Simulation summary

crystal & space group & system & method & remark & E$_f$ [eV per atom] & experiment \\
\hline
orthorhombic Sc$_2$InGaN$_4$ & Cmmm, orthorhombic & - & LDA & - & -1.22 & - \\
orthorhombic BaSrHfSnO$_6$ & Pmmm, orthorhombic & - & PBEsol & - & -2.86 & - \\
rock-salt InSe & - & - & LDA & - & -0.47 & InSe (R3m): formation enthalpy = -118 kJ/mol (at 298 K) \\
SnGeS2Se2 & - & sheet & LDA & doubtful: it includes the strain energy of another functional's geometry & -0.26 & - \\
Sr2HfRuO6 & No. 123 & - & LDA & doubtful & -2.90 & - \\
tetragonal Sr$_2$PbNbO$_6$ & P4/mmm, tetragonal & - & LDA & doubtful: it includes the strain energy of another functional's geometry & -2.58 & - \\
Al2GaP2As & P3m1 & - & WC & - & -0.48 & - \\
Pd2GaAl3 & Fmm2 & - & PBE & doubtful: it includes the strain energy of another functional's geometry & -0.47 & - \\
hexagonal AgCu$_2$Sn & P$\bar{6}$m2, hexagonal & - & PET-OMat-S (machine-learned potential) & - & 0.16 & - \\
orthorhombic Na$_2$LiS$_3$ & Amm2, orthorhombic & - & PBEsol & - & -0.87 & - \\
rutile NbO2 & P42/mnm & - & PBE & doubtful: it includes the strain energy of another functional's geometry & -2.51 & formation enthalpy = -797 kJ/mol (rutile type) \\
LuSi2TaO8 & I-4m2 & - & PBE & doubtful: it includes the strain energy of another functional's geometry & -2.86 & - \\
hexagonal IrPb & P6/mmm, hexagonal & - & MS2 & doubtful: it includes the strain energy of another functional's geometry & 0.30 & - \\
rhombohedral AlPb & R$\bar{3}$m, rhombohedral & - & PET-OMAD-S (machine-learned potential) & - & 0.28 & - \\
rhombohedral InAlO$_3$ & R3c, rhombohedral & - & PBE & - & -2.23 & - \\
orthorhombic Ba$_5$EuGe$_6$Si$_2$ & Cmmm, orthorhombic & - & PBE+U & - & -0.53 & - \\
TaNbVN3 & P-6m2 & P-6m2 order with 0% unlike pairs & RPBE & doubtful: it includes the strain energy of another functional's geometry & -1.14 & - \\
Li4AgInGe2 & R-3m & - & PBE & doubtful: it includes the strain energy of another functional's geometry & -0.24 & - \\
cubic InN & - & - & PBE & - & 0.11 & InN (wurtzite, P63mc): formation enthalpy = -21 kJ/mol (298 K) \\
orthorhombic PbTiO$_3$ & Amm2, orthorhombic & - & SevenNet-l3i5+D3(BJ) (machine-learned potential) & - & -2.37 & PbTiO3 (macedonite, P4mm): formation enthalpy = -1198.7 kJ/mol (298.15 K) \\
YLuO3 & R32 & - & r2SCAN & doubtful: it includes the strain energy of another functional's geometry & -3.83 & - \\
AsVS2Se2 & No. 156 & - & PBE+D3(BJ) & - & -0.33 & - \\
tetragonal ordered Ta$_{0.5}$Nb$_{0.5}$P$_4$ & P4/mmm, tetragonal & - & LDA & doubtful: it includes the strain energy of another functional's geometry & -0.32 & - \\
orthorhombic ordered In$_{0.75}$Ga$_{0.25}$P & Amm2, orthorhombic & - & PET-OMat-S (machine-learned potential) & - & -0.26 & - \\